{"compound": "PdCuGa2", "space_group": "Fm-3m", "method": "DFT-r2SCAN", "average DOS within approximately ±0.2 eV of the Fermi level [states/eV per atom]": 0.202, "mean Fermi speed [10⁵ m/s]": 12.34}
{"compound": "Sr2AuO2Br", "space_group": "R-3m", "method": "BLYP", "incompressibility [GPa]": 43}
{"compound": "Cu2CdCl4", "space_group": "P-42m", "system": "on the lattice of Cu2ZnCl4", "method": "LDA (VWN)", "calculated minimum direct band gap [eV]": 0.767}
{"compound": "Ta2TiCN2", "space_group": "Ama2", "method": "r2SCAN+rVV10", "average DOS within approximately ±0.4 eV of the Fermi level [states/eV per atom]": 0.378}
{"compound": "Al4N3P", "space_group": "Cm", "method": "DFT-HSE06", "calculated band gap Eg [eV]": 1.19}
{"compound": "hexagonal sodium phosphide", "space_group": "P63/mmc", "experiment": "volume 23.32 Å³/atom (165 K, diffraction)", "method": "MACE-MPA-0 (machine-learned potential)", "cell volume per atom [Å^3/atom]": 23.5}
{"compound": "bulk Janus 3R-MoSSe", "method": "r2SCAN+D3(BJ)", "cell volume per atom [Å^3/atom]": 19.1}
{"compound": "L12 Pd3Sn", "space_group": "Pm-3m", "system": "+0.75% biaxial strain in the (111) plane", "experiment": "unstrained Pd3Sn (Pm-3m): volume 15.71 Å³/atom (diffraction)", "method": "PET-OMAD-S (machine-learned potential)", "cell volume per atom [Å^3/atom]": 15.8}
{"compound": "Cs2KAlCl6", "space_group": "Fm-3m", "method": "DD-RSH-CAM", "calculated band gap Eg [eV]": 8.10}
{"compound": "AgCa2GaSe4", "space_group": "I-42m", "method": "DFT-r2SCAN", "mass per unit volume [g/cm³]": 3.972, "mean NN distance [Å]": 2.561, "cell parameter a [Å]": 6.283, "lattice parameter c [Å]": 12.15, "average of the 4 shortest interatomic distances from the Ca site [Å]": 2.814}
{"compound": "MoCu", "space_group": "P21/m", "system": "on the lattice of MoAg", "method": "MS-PBEl", "average DOS within approximately ±0.2 eV of the Fermi level [states/eV per atom]": 0.567}
{"compound": "dihafnium sulfide", "space_group": "P63/mmc", "system": "-0.75% biaxial strain in the (0001) plane", "method": "DFT-HSE06", "lowest zone-centre optic mode frequency (negative when imaginary) [cm^-1]": 80.67}